Simulation summary

- CuPt-ordered GaInP₂ (R3m): DFT-HSE06 computed minimum vertical gap between the valence and conduction bands 1.48 eV, computed band gap in the presence of spin-orbit coupling 1.45 eV, volumetric mass density 4.45 g/cm3, energy relative to the most stable decomposition products 40 meV/atom; vs experiment: band gap = 1.8 eV (CuPt-ordered, 298 K, spontaneously ordered sample, approximate value), band gap = 1.8 eV (CuPt-ordered, 298 K, approximate, spontaneously ordered sample)
- rhombohedral GaO₆SbZn₂ (R3), temperature: 300, bands: hse06, carriers: electrons, doping: 19: AMSET (r2SCAN's bands fitted to HSE06's, with spin-orbit coupling) n-type carrier mobility at 300 K computed with AMSET 193 cm² V⁻¹ s⁻¹, AMSET electron mobility along the second-best axis at 300 K 194 cm² V⁻¹ s⁻¹, polar optical phonon (POP) fraction of intrinsic electron scattering at 300 K 96 %, polar optical phonon scattering rate of electrons in the pure crystal at 300 K 33.2 per ps, electron drift mobility μ computed using AMSET at a carrier density of 10¹⁹ cm⁻³ and 300 K 165 cm² V⁻¹ s⁻¹, σ (AMSET, ne = 10¹⁹ cm⁻³, T = 300 K) 265 S/cm
- tetragonal AgIn₅ (102) surface (P4/mmm): DFT-r2SCAN (remark: perhaps lowered by a distortion) surface energy σ 0.4 J m⁻²
- rhombohedral NdOF (R-3m): r2SCAN+rVV10 (remark: 4f moments left out) net magnetic moment μ 0.0 Bohr magnetons per atom
- FeCoNi2 (P4/mmm), transition: Curie: r2SCAN linear response, Monte Carlo TC (linear response) 1890 K
- monoclinic CdCs₄HgSn₂ (C2/m): DFT-HSE06 computed minimum vertical gap between the valence and conduction bands 0.62 eV
- rhombohedral YOF (R-3m): DFT-r2SCAN volume per atom 13 Å^3/atom; vs experiment: volume = 13.10 Å³/atom (diffraction)
- monoclinic Cl₂NiO₆ (P2₁): r2SCAN+U ΔHf -0.3 eV/atom
- NpO3 (R-3c): DFT-r2SCAN maximum on-site magnetic moment 1.07 μ_B, magnetization 0.00 T, energy change from FM to the most stable non-FM ordering -33 meV per magnetic atom
- orthorhombic Bi₂O₇Ti₂ (Ima2): r2SCANh, of the electrons alone, at long wavelengths birefringence Δn 0.042, RI 2.429
- orthorhombic F₄FeMg (Cmmm), temperature: 300: DFT-HSE06 (remark: without scattering by spins) lattice contribution to the thermal conductivity at 300 K, maximum over all directions (Boltzmann transport, HSE06) 11.30 W m-1 K-1, orientation-averaged phonon thermal conductivity at 300 K excluding phonon-isotope scattering (BTE with the HSE06 hybrid functional) 9.03 W m-1 K-1, 300 K lattice thermal conductivity (LTC) along a from the Peierls–Boltzmann equation using HSE06 7.34 W m-1 K-1, κL along b at 300 K (BTE, HSE06) 8.35 W m-1 K-1, κL along c at 300 K (HSE06, phonon BTE) 11.30 W m-1 K-1
- tetragonal Co₂MnSb₂V (P4̄m2): DFT-r2SCAN volume per atom 16 Å^3/atom